Simulation summary

[PBE] layered Li2MnO3: calculated bandgap energy = 1.97 eV [expt.: optical gap = 2.03 eV (roughly, at an unstated temperature, from the optical absorption edge)]
[r2SCAN] sodium thallide (NaTl) [P6_3/mmc]: volume = 29.6 Å³ per atom [expt.: NaTl (Fd-3m): volume = 26.19 Å³/atom (diffraction)]
[HSE06] FLi3O [P6_3/mmc]: calculated bandgap energy = 6.14 eV
[r²SCAN+D4] Bi5La3O8Te4 [P4mm]: magnetic moment per atom = 0.00 μB per atom